DFT-LDA gives the copper gallium telluride CuGa2Te4 in P-42m a mean density of states in a window of roughly ±0.2 eV centred on EF of 0.475 states/eV per atom, a relative energy vs. the Fmm2 polymorph of 6.79 meV atom⁻¹, a modulus of rigidity (Hill average) of 16.50 GPa, a polycrystalline Young's modulus (Hill) of 43.85 GPa, a Poisson's ratio (Voigt–Reuss–Hill average) of 0.329 and a longitudinal sound velocity vl (polycrystalline) of 3.281 km s⁻¹. PET-OMat-S (machine-learned potential) gives tetragonal TlInTe2 in I4/mcm ((100) in-plane biaxial strain of -1%) an atomic volume of 34.5 Å3/atom. When unstrained TlInTe2 (I4/mcm) is measured, the volume is 32.38 Å³/atom (diffraction). GGA-PBEsol gives the gold indium germanide Au6InGe in I4/mmm a mean density of states in a window of roughly ±0.2 eV centred on EF of 0.302 states/eV per atom. WC gives PbCd3SeTe3 in Pmm2 (remark: doubtful) a direction-averaged hole mass mh (harmonic mean) of 0.886 m_0. HSEsol predicts that wolframite NiWO4 (parallel spin configuration) has a net spin moment of 0.33 μ_B/atom. SevenNet-l3i5 (machine-learned potential) predicts that the Pd-In compound Pd3In in Pm-3m (uniaxial strain ε = +0.8% along [111]) has a ΔE vs. the undeformed cell of 0.521 meV atom⁻¹ and a stress along the uniaxial loading direction (positive for tension) of 1.254 GPa. HSE predicts that V2OH2F2 in C2/c (+3.6% shear, axes [010] and [001]) has a net spin moment of 0.57 μ_B/atom. PET-OMat-S (machine-learned potential) gives Mg2CdHgTe4 in I-4 (-1.5% biaxial strain in the (001) plane) a ΔE vs. the undeformed cell of 1.783 meV atom⁻¹ and a mean in-plane stress σ∥ (positive = tensile) of -0.550 GPa. r²SCAN predicts that the strontium chromium tantalum oxide Sr2CrTaO6 in P4/mbm (moments aligned ferromagnetically) has a heat of formation of -3.14 eV per atom. PET-MAD-S 1.6 (machine-learned potential) gives SrLa2Cu3Ag3 in P-62m (+1.6% uniaxial strain along [11-20]) a ΔE vs. the undeformed cell of 0.698 meV atom⁻¹ and a stress along the uniaxial loading direction (positive for tension) of 0.651 GPa. rVV10 predicts that the Hg-Sn-Bi compound HgSnBi2 in P4/mmm (remark: doubtful: it relaxed to a cell whose proportions differ from the given one's by over 8%) has a heat of formation of 0.10 eV per atom. r²SCAN+SOC predicts that CsCl-type CoSi in Pm-3m has a mean density of states in a window of roughly ±0.2 eV centred on EF of 0.521 states/eV per atom, a max. atomic spin moment ms of 0.941 μ_B and a magnitude of the largest atomic orbital magnetic moment of 0.017 μ_B. optB86b-vdW predicts that the Fe-Sn compound Fe3Sn in Pm-3n has a net spin moment of 1.83 μ_B/atom. In the lab, Fe3Sn (P63/mmc) shows a saturation moment per atom of 1.7 μB (single crystal, 2 K, SQUID magnetometry). HSE gives SbTe in Fm-3m a heat of formation of 0.07 eV per atom. GGA-PBEsol gives the iron iridium gallium germanide Fe4Ir2GaGe in P-4m2 a heat of formation of -0.17 eV per atom. MVS gives AgPSe in Pnma ((001) in-plane biaxial strain of -1.6%) a mean density of states in a window of roughly ±0.4 eV centred on EF of 0.089 states/eV per atom. HSE gives the calcium rhodium germanide CaRh3Ge2 in P6/mmm (uniaxial strain ε = -1% along [0001]) a calculated bandgap energy of 0.00 eV. PBEsol+DMFT predicts that the palladium platinum silicide PdPt2Si4 in R-3m has a calculated bandgap energy of 0.00 eV. DFT-LDA predicts that the strontium rhodium cobalt silicide Sr2RhCoSi2 in P-4m2 has a calculated bandgap energy of 0.00 eV. r²SCAN+D3(BJ) gives C6H12Se2 in P-1 (at p = 1 GPa) a CBM effective mass of 2.32 m_0. PET-OMat-S (machine-learned potential) gives the Cu-Ni-Sn compound Cu2NiSn3 in Cmmm a heat of formation of -0.05 eV per atom. r²SCAN predicts that TlC4O2F2 in P-1 (uniaxial strain ε = -1.5% along [010]) has a first-shell Tl bond distance (max.) of 3.329 Å and a mean lateral strain ε_lat of 0.627 %. PET-OMat-S+D3(BJ) (machine-learned potential) gives the scandium indium nitride Sc4In3N7 in I4/mmm (I4/mmm chemical order, 19% hetero-pairs) a heat of formation of -1.15 eV per atom. GGA-PBEsol gives CsSnPBr6 in P312 a C33 of 12.22 GPa, a C44 of 4.92 GPa, a Poisson's ratio (Voigt–Reuss–Hill average) of 0.411, a longitudinal sound velocity vl (polycrystalline) of 2.072 km s⁻¹, a polycrystalline shear wave velocity of 0.806 km s⁻¹ and a Debye temperature derived from elastic moduli of 80.10 K. HSE gives BaSrTiRuO6 in F-43m (uniaxial strain ε = +1.5% along [111]) a net spin moment of 0.20 μ_B/atom. GGA-PBEsol gives the Nb-V compound Nb5V2 in R-3m a mean density of states in a window of roughly ±0.2 eV centred on EF of 1.518 states/eV per atom. GGA-PBEsol gives Ni2AuIn in P4/mmm (+1.5% biaxial strain in the (100) plane) a mean density of states in a window of roughly ±0.2 eV centred on EF of 0.330 states/eV per atom, an average vF of 3.679 10⁵ m/s, a ΔE vs. the undeformed cell of 4.138 meV atom⁻¹ and a mean in-plane stress σ∥ (positive = tensile) of 3.169 GPa. DFT-LDA predicts that the molybdenum titanium selenide Mo2TiSe6 in P-31m (same cell size and shape as Zr2TiSe6) has a mean density of states in a window of roughly ±0.2 eV centred on EF of 0.941 states/eV per atom, a spin polarization P close to the Fermi level of -4.79 % and a max. atomic spin moment ms of 0.219 μ_B. B3PW91 predicts that WOBr4 in I4 has a calculated Eg^dir of 2.137 eV. GGA-PBEsol gives Mn2IrCo2PtAl2 in P-4m2 a C13 of 183.6 GPa, a C33 of 283.7 GPa, a C44 of 137.7 GPa, a max. atomic spin moment ms of 3.171 μ_B, a Poisson's ratio (Voigt–Reuss–Hill average) of 0.316 and a longitudinal sound velocity vl (polycrystalline) of 5.550 km s⁻¹. HSE06+D3(BJ) gives C4H5IN2O in P-1 (at p = 2 GPa) a calculated bandgap energy of 4.49 eV. HSE06+D3(BJ) gives C6H11NS5 in P1 a calculated bandgap energy of 3.12 eV.